Calculated properties

[HSE06@PBE] BaGa₂As₂ in No. 14, (010) slab, slab thickness = 14.8 Å: computed smallest direct gap = 1.478 eV
[WC] TiMo in No. 65, (100) slab, slab thickness = 10.9 Å: density of states within about 0.2 eV of the Fermi level = 1.243 states/eV per atom
[PBEsol] Cu₃In₂AlO₆ in No. 12, (100) slab, slab thickness = 21.1 Å: mean distance to the nearest neighbour = 1.878 Å, distance between the film's outermost nuclei = 20.52 Å, shortest distance between two atoms = 1.784 Å
[SevenNet-0 (machine-learned potential)] rhombohedral CuScO₂, neutral Sc vacancy defect, 28-atom cell, chemical potentials of the pure elements: defect formation energy = 9.04 eV
[PBEsol] VRu₂Fe in No. 225, Mo dopant on a vanadium site, on 1 of 8 sublattice sites: density of states within about 0.4 eV of the Fermi level = 0.962 states/eV per atom, net spin moment of the cell = 32.83 μB, largest spin moment on one atom = 2.897 μB
[SevenNet-0+D3(BJ) (machine-learned potential)] ordered Al₀.₅Ga₁.₅BP₃ in No. 6: energy of formation = -0.28 eV per atom
[r2SCAN+SOC] PbCdTe2 in R-3m (remark: doubtful: the average over energy may be far from the value at the Fermi level itself, and can even change the other way): density of states within about 0.4 eV of the Fermi level = 0.110 states/eV per atom
[r2SCAN] SnGe2Si3N8 in C2, Ga substituting for Si (site 2 of 2), 1 in 6: lattice constant a = 9.545 Å, lattice constant b = 6.825 Å, lattice constant c = 6.746 Å, mean distance from the doped site to its 4 nearest neighbours = 1.914 Å, change in volume per atom = 2.276 %
[PBEsol] AgInCr4Se8 in F-43m: lattice constant a = 10.64 Å
[PBE+D3(BJ)] InSbTe3 in R3m, sheet, 2 layers: cleavage energy = 0.48 J/m²
[PBE] ordered In₀.₅Al₁.₅O₃ in No. 148, neutral Al interstitial, supercell size: 30 atoms (remark: doubtful): net spin moment of the cell = 0.280 μB, largest spin moment on one atom = 0.244 μB
[PBEsol] FeCo2 in P-3m1, (0001) surface, 6.1 Å film: net moment = 1.94 μB per atom
[rVV10] trigonal Se in P3121, neutral Li interstitial, under +3% of biaxial strain in the (0001) plane, 27-atom cell: largest shift of a host atom = 0.255 Å
[PBE] ordered Hf₀.₅Zr₀.₅N in No. 2, P dopant on a N site (next to 4 Hf and 2 Zr), on 1 of 16 sublattice sites: density of states within about 0.4 eV of the Fermi level = 0.329 states/eV per atom
[PBE] ordered Mg₀.₅Cd₀.₅Se in No. 156, (11-20) slab, slab thickness = 6.5 Å: mean distance to the nearest neighbour = 2.570 Å, distance between the film's outermost nuclei = 4.723 Å, shortest distance between two atoms = 2.521 Å
[HSEsol] K₅Ba₂Sb₃ in No. 139: computed band gap = 1.05 eV
[vdW-DF2] beta-Ga₂O₃ in No. 12, (100) slab, slab thickness = 6.0 Å (remark: doubtful: it includes the strain energy of another functional's geometry): surface energy = 0.45 J/m²
[r2SCAN] ordered Y₂Hf₀.₅Zr₀.₅O₅ in No. 38, Sc dopant on an Y site (site 1 of 2), on 1 of 8 sublattice sites (remark: doubtful: it includes the strain energy of another functional's geometry): substitution energy = 0.33 eV
[LDA] CoZnAsBr in R3m, (11-20) surface, 3.5 Å film: work function = 4.70 eV
[PBE+D3(BJ)] ordered Sn₀.₅Ge₀.₅S₂ in No. 88, Al dopant on a Ge site, on 1 of 10 sublattice sites (remark: doubtful): net spin moment of the cell = 0.413 μB, largest spin moment on one atom = 0.018 μB
[PBE] ordered GeS₀.₅Se₀.₅, neutral Se vacancy defect in a sheet, supercell size: 32 atoms (remark: doubtful): electron affinity = 3.72 eV
[BLYP] KMgBi in No. 129, (100) slab, slab thickness = 7.3 Å: ionization potential = 2.94 eV
[PBE] PdS₂ in No. 61, (010) slab, slab thickness = 11.2 Å (remark: doubtful: it includes the strain energy of another functional's geometry): surface energy = 0.55 J/m²
[PBE] RuCuAl2 in Cmme, (110) surface, 6.5 Å film: surface energy = 1.62 J/m²
[r2SCAN] ordered PbS₀.₆Se₀.₄ in No. 71, (010) slab, slab thickness = 6.1 Å: mean distance to the nearest neighbour = 2.715 Å, distance between the film's outermost nuclei = 3.046 Å, shortest distance between two atoms = 2.663 Å
[optB86b-vdW] MoGe₂ in No. 62, (100) slab, slab thickness = 9.5 Å: work function = 4.91 eV
[PET-OMAD-S (machine-learned potential)] NaMoO₂ in No. 166, (11-20) slab, slab thickness = 4.2 Å: surface energy = 1.16 J/m²
[PBEsol] α′-CoFe, (110) slab, slab thickness = 9.9 Å: density of states within about 0.2 eV of the Fermi level = 0.685 states/eV per atom, largest spin moment on one atom = 2.829 μB
[PBEsol] Na3AsS4 in I-43m, Si substituting for As, 1 in 4: substitution energy = -1.02 eV
[HSE06] spinel CdGa₂O₄ in No. 227, neutral Cd vacancy defect, supercell size: 28 atoms (remark: doubtful): computed widest gap near the Fermi level = 1.343 eV [measured: undoped CdGa2O4 (Fd-3m): band gap 3.5 eV (powder, diffuse reflectance)]
[SevenNet-0 (machine-learned potential)] CoCuGa₃ in No. 156: lowest optical phonon at the zone centre (negative if imaginary) = 91.10 cm⁻¹
[PBE] TaW₃N₄ in No. 5, neutral N vacancy defect (next to 1 Ta and 5 W), 24-atom cell, chemical potentials of the pure elements: defect formation energy = 0.28 eV